Crystal & Space group & System & observed & Functional & Calculated VBM–CBM gap [eV] \\
\hline
Bi$_{6}$Te$_{5}$SSe$_{3}$ & - & two-dimensional structure & - & PBEsol & 0.9 \\
MgHg$_{2}$SeTe$_{2}$ & I$\bar{4}$m2 & (100) face, 9.2 Å thick film & - & rSCAN & 1.1 \\
InGaS3 & C2/m & - & InGaS3 (P61): band gap = 2.73 eV (imaging spectroscopic ellipsometry) & HSE06 & 1.9 \\
TlI & - & two-dimensional structure & - & LDA & 2.5 \\
NiTaSi$_{2}$ & Pmn2$_{1}$ & (100) face, 8.2 Å thick film & - & PBEsol & 0.0 \\
Ga5As4Sb & Imm2 & (100) surface, 8.1 Å film & - & PBE0@PBE & 2.1 \\
C & Fd-3m & (111) surface, 10.3 Å film, hydrogen-capped & bulk C (diamond, Fd-3m): band gap = 5.3 eV (300 K) & PBE0@PBE & 4.1 \\
TiZrO$_{4}$ & I4$_{1}$/amd & - & TiZrO4 (alloy, Pbcn): band gap = 3.65 eV (diffuse reflectance at room temperature) & r2SCAN & 3.9 \\
NbTa2O6 & P-3m1 & (10-10) surface, 12.6 Å film & - & PBE & 0.0 \\
SnSiGe2 & Pmn21 & (100) surface, 6.2 Å film, hydrogen-capped & - & PBE & 1.4 \\
In2GaN2As & Imm2 & (010) surface, 7.5 Å film & - & PBE+D3 & 0.0 \\
α-GeS & - & two-dimensional structure, 1 layer thick & GeS (Pnma): band gap = 1.6 eV (nanostructure, 60 layers, absorption edge) & PBE0@PBE & 3.0 \\
BiBaS$_{2}$F & - & two-dimensional structure & - & HSE06@PBE & 1.4 \\
fcc Th & - & (110) face, 7.0 Å thick film & bulk Th (Fm-3m): band gap = 0 eV (a metal, no gap) & r2SCAN & 0.0 \\
Al$_{2}$PAs & R3m & - & - & PBE0 & 2.8 \\
AlGaAsSb & Cm & (010) face, 6.3 Å thick film & - & HSE06@PBE & 1.2 \\
NiRuSi$_{2}$ & Pmn2$_{1}$ & (100) face, 6.0 Å thick film & - & HSE06 & 0.0 \\
InAlSc$_{4}$N$_{6}$ & Pm & - & - & PBE & 0.9 \\
SnSSe & P3m1 & two-dimensional structure, 4-layer stack & SnSSe (alloy, P-3m1): band gap = 1.59 eV (nanostructure, diffuse reflectance) & PBE+D3 & 0.7 \\
Al6P2As3Sb & Cm & (010) surface, 6.1 Å film & - & SCAN & 1.1 \\
Cs2Rb2IrCuC4 & P3m1 & - & - & HSE03 & 1.2 \\
NbWS4 & Pmma & - & - & r²SCAN+D3(BJ) & 0.0 \\
AlNO4 & I-4 & (100) surface, 4.6 Å film & - & PBE0@PBE & 5.8 \\
In2GaSb2As & Imm2 & (100) surface, 8.8 Å film & - & PBEsol & 0.7 \\